Calculated properties

trigonal Au5Sn4Bi in P3m1, no. 156 by r²SCAN+SOC (remark: doubtful: it includes the strain energy of another functional's geometry) => heat of formation 0.0 eV/atom
orthorhombic Ga2CrTeO8 in Cmmm, no. 65, +1.2% biaxial strain parallel to (001) by LDA+SOC => magnetic moment per atom 0.2 μB per atom
hexagonal Mn2Ga2S5 in P63/mmc, no. 194, constrained to the Co2Ga2S5 lattice by rev-vdW-DF2 => magnetic moment per atom 0.8 μB per atom
monoclinic FeCo3Au3 in Cm, no. 8, uniaxially strained by +1.5% along [100] by DFT-r2SCAN => density of states N(E) averaged over approximately EF ± 0.2 eV 0.579 states/eV per atom, spin polarisation of the electronic states near the Fermi level -56.74 %, max. atomic spin moment ms 3.162 μB, total energy per atom referenced to zero strain 0.710 meV atom⁻¹, uniaxial stress σ (positive in tension) 0.930 GPa
tetragonal W3MoO12 in I4mm, no. 107, uniaxially strained by -2.4% along [100] by DFT-HSE06 => mean atomic volume 14 Å^3/atom
C4H2N4S4 in C2/c, at 3 GPa by HSE06+D3 (remark: doubtful) => hole conductivity effective mass (directional harmonic mean) 3.107 mₑ
trigonal Ag2Au in P-3m1, no. 164 by DFT-r2SCAN => volumetric mass density 13.14 g/cm³, mean nearest-neighbor separation 2.889 Å, cell parameter a 2.913 Å, c 7.097 Å, mean Ag-site bond distance (CN = 12) 2.904 Å
3R delafossite YCuO2, +1.2% biaxial strain parallel to (10-10) by DFT-r2SCAN => calculated minimum direct energy gap 2.999 eV
monoclinic AgCu4NiAl2 in Pm, no. 6 by DFT-r2SCAN => mean Al-site bond distance (CN = 12) 2.616 Å
orthorhombic La2AlSi in Amm2, no. 38, -4.5% biaxial strain parallel to (010) by optB88-vdW => density of states N(E) averaged over approximately EF ± 0.2 eV 0.712 states/eV per atom, total energy per atom referenced to zero strain 36.98 meV atom⁻¹, average in-plane stress (tensile positive) -4.961 GPa
SnPbSi4CGe5 in R3, +2.4% biaxial strain in the (0001) plane by PET-MAD-S 1.6 (machine-learned potential) => mean atomic volume 22 Å^3/atom
BaSrGa4O8 in P1 by DFT-r2SCAN (remark: doubtful: it includes the strain energy of another functional's geometry) => heat of formation -2.5 eV/atom
HfZrSeO5 in Pm by rev-vdW-DF2 => lowest optical phonon frequency at Γ (imaginary shown as negative) 100.1 cm^-1
ScCo2Sn in Pm-3m by DFT (LDA) (remark: doubtful) => mean atomic volume 14 Å^3/atom; vs lab value: ScCo2Sn (Fm-3m): volume = 14.81 Å³/atom (diffraction)
monoclinic Sn2Si4GeC in Pm, no. 6, +1.12% shear deformation between [001] and [010] by DFT-HSE06 => calculated electronic band gap 0.0 eV
TiVCr2N4 in Pm by DFT-PBEsol (remark: doubtful: it relaxed to a cell whose proportions differ from the given one's by over 8%) => heat of formation -1.1 eV/atom